First-principles data

At the r2SCAN meta-GGA level, Zr6HfAl (P-6m2) shows a density ρ of 7.015 g/cm3, an average distance from each atom to its closest neighbor of 3.099 Å, a cell parameter a of 6.361 Å, a c of 5.085 Å and an average Zr-site bond length (12 nearest neighbors) of 3.163 Å.

At the r²SCAN+D3(BJ) level, Ag₅Sn (P6̄2m) (+1% biaxial strain parallel to (0001)) shows a V/N of 18.0 A^3/atom.

At the GGA-PBEsol level, Ge₂NbTi₂Zr (P4mm) shows a min. optical phonon freq. at Γ (imag. as negative) of 110.6 cm⁻¹, a 300 K lattice-scattering resistivity in the basal plane of 27.78 uOhm cm, a phonon resistivity ρph parallel to c at T = 300 K of 71.56 uOhm cm, a λe-ph of 0.379 and an electron mean free path λ (300 K) of 3.976 nm.

At the MACE-MPA-0 (machine-learned potential) level, C₂CuNa (P4/mmm) shows an E_f of 0.26 eV atom⁻¹.

At the HSE06 hybrid DFT level, face-centered cubic Ru (remark: doubtful: it includes the strain energy of another functional's geometry) shows an energy with respect to the hexagonal close-packed structure of 122.6 meV per atom.

At the GGA-PBEsol level, CsF₆RbSn₂ (Pm) (with the lattice vectors of CsRbGe₂F₆) (remark: without LO-TO splitting) shows a highest Γ-point phonon frequency of 492 cm⁻¹.

According to r2SCAN meta-GGA, Cd₃Pt₂ (P3̄m1) has a V/N of 19.8 A^3/atom.

According to r2SCAN meta-GGA, InLiSSe (I2₁2₁2₁) (uniaxially strained by +1.5% along [100]) has a V/N of 24.6 A^3/atom.

According to HSE06 hybrid DFT, CuIrNi (I4mm) (at 2.5 GPa) has a min. optical phonon freq. at Γ (imag. as negative) of 134.4 cm⁻¹.

According to r2SCAN meta-GGA, Nb₅Re (P4/mmm) has a cell parameter a of 3.241 Å, a c of 9.916 Å, a density ρ of 10.38 g/cm3, an average distance from each atom to its closest neighbor of 2.804 Å and a mean interatomic distance between rhenium and its 8 nearest neighbouring atoms of 2.778 Å.

According to r²SCAN+rVV10, Ba3P2O2S6 (P-3m1) has a V/N of 24.2 A^3/atom.

At the rVV10 level, ReSeTe (P3m1) (with the lattice vectors of CrSeTe) shows a min. optical phonon freq. at Γ (imag. as negative) of 104.1 cm⁻¹.

At the GGA-PBEsol level, BaO₃Te (P2₁/m) shows a Hill shear modulus of 22.79 GPa, an aggregate Young's modulus Y (VRH) of 59.26 GPa, a Voigt-Reuss-Hill Poisson ratio ν_VRH of 0.300, a polycrystalline P-wave velocity of 3.732 km s⁻¹ and an isotropic aggregate VS of 1.994 km s⁻¹.

At the r²SCAN+SOC level, IrTa (Pnma) (remark: doubtful: it relaxed to a cell whose proportions differ from the given one's by over 8%) shows a V/N of 16.6 A^3/atom. Experiment gives IrTa (Pmma) a volume of 15.47 Å³/atom (diffraction).

At the OFR2 level, AuGa₂Mg₄Pt₃ (C2) shows a D(E) averaged from about 0.4 eV below to about 0.4 eV above EF of 0.313 states/eV per atom.

According to GGA-PBEsol, H₆IrLiSr (F4̄3m) (remark: without LO-TO splitting) has a highest Γ-point phonon frequency of 2034 cm⁻¹.